compound  space group  case  functional  remark  result  experiment
In2AlP2As  #156  -  PBE0  -  computed min. direct gap 2.067 eV  -
zinc blende HfC  #216  at 8 GPa  DFT (LDA)  -  computed min. direct gap 0.248 eV  -
diamond (C)  -  -  HSEsol  -  computed min. direct gap 6.987 eV  smallest direct gap 7.3 eV (diamond, 298 K)
Ta2O5  Pmmn  +0.75% biaxial strain in the (010) plane  DFT-PBE  -  computed min. direct gap 3.022 eV  unstrained Ta2O5 (Amm2): band gap 4.0 eV (powder, diffuse reflectance)
ordered Sc0.5Al0.5N  #156  at 8 GPa  GW (G₀W₀@PBEsol)  -  computed min. direct gap 4.643 eV  -
MgZn7O8  P3m1  -3% biaxial strain in the (0001) plane, other dimensions held  DFT-PBEsol  -  computed min. direct gap 0.894 eV  -
In2HfSiO7  #8  on the lattice of In2GeSiO7  DFT-PBEsol  -  computed min. direct gap 2.683 eV  -
GaS  #186  -  PBE+D3(BJ)  -  computed min. direct gap 1.626 eV  GaS (hexagonal, P63/mmc): smallest direct gap 3.05 eV
Zn4SSe2Te  #25  +1% uniaxial strain along [100]  HSE03  -  computed min. direct gap 1.943 eV  -
Ca6MnN5  P63/mcm  spins alternating (0001) planes  DFT-HSE06  -  computed min. direct gap 2.426 eV; largest local spin magnetic moment μ_spin 2.075 μ_B  -
SnHfO2S  #123  at 6 GPa  DFT-r2SCAN  -  computed min. direct gap 0.792 eV  -
As2Se3  -  ultrathin sheet  HSE06@PBE  -  computed min. direct gap 2.394 eV  -
ScAlO3  #12  on the lattice of GaAlO3  DFT-PBE  -  computed min. direct gap 4.230 eV  -
Na3Ag2F5  #166  -  MS2  -  computed min. direct gap 1.915 eV  -
SrAl2ZrO6  #44  at 3 GPa  GLLB-SC  -  computed min. direct gap 6.307 eV  -
CaCO3  #62  -  PBE0@PBE  -  computed min. direct gap 7.742 eV  -
Ba2LaTaO6  #12  -  DFT-HSE06  -  computed min. direct gap 5.126 eV  -
LiTaO3  #167  -  DFT-PBE  -  computed min. direct gap 3.381 eV  LiTaO3 (R3c): smallest direct gap 4.9 eV (298 K)
Hf4Sn2SiGeO16  #115  -0.8% uniaxial strain along [110]  DFT-PBEsol  -  computed min. direct gap 3.292 eV  -
TiSn3S4Se4  Cm  -  DFT-r2SCAN  -  computed min. direct gap 0.456 eV  -
β-SnSe  -  -  GW (G₀W₀@PBE)  doubtful  computed min. direct gap 0.561 eV  SnSe (orthorhombic (GeS-type, Pnma)): smallest direct gap 1.07 eV (single crystal, 20 K, photoreflectance)
Mg3SSeTe  #156  -  GW (G₀W₀@PBE)  -  computed min. direct gap 2.780 eV  -
InGa3Al2N6  #115  +3% biaxial strain in the (001) plane  HSE06@PBE  -  computed min. direct gap 2.426 eV  -
CaF2  #136  at 2.5 GPa  DFT-PBEsol  -  computed min. direct gap 6.920 eV  CaF2 (Fm-3m) at ambient pressure: smallest direct gap 12.1 eV (far-UV reflectance)
PbTiO3  Amm2  -1% biaxial strain in the (001) plane  DFT-PBE  -  computed min. direct gap 2.699 eV  -
ordered W0.5Mo0.5O3  #129  -3% biaxial strain in the (001) plane  DFT-PBEsol  doubtful: the gap is so narrow that the bands may be crossed or inverted  computed min. direct gap 0.082 eV  -
Bi2S3  #166  +0.75% biaxial strain in the (0001) plane  GW (G₀W₀@PBE)  -  computed min. direct gap 1.047 eV  Bi2S3 (Pnma): smallest direct gap 1.7 eV (electrodeposited film)
Mn4Se3Te  Pmm2  -3.6% uniaxial strain along [100], other dimensions held  DFT-r2SCAN  -  computed min. direct gap 0.383 eV  -
PbMgS2  #156  -  r²SCAN+rVV10  -  computed min. direct gap 1.766 eV  -
Sb2S3  C2/m  -  PBE0@PBE  -  computed min. direct gap 2.097 eV  Sb2S3 (Pnma): smallest direct gap 1.72 eV (single crystal, optical absorption)
AlBN2  #156  -  GW (G₀W₀@PBE)  -  computed min. direct gap 6.488 eV  -
BiSbTe3  -  sheet, +0.8% biaxial strain in its plane  HSE06@PBE  -  computed min. direct gap 1.361 eV  -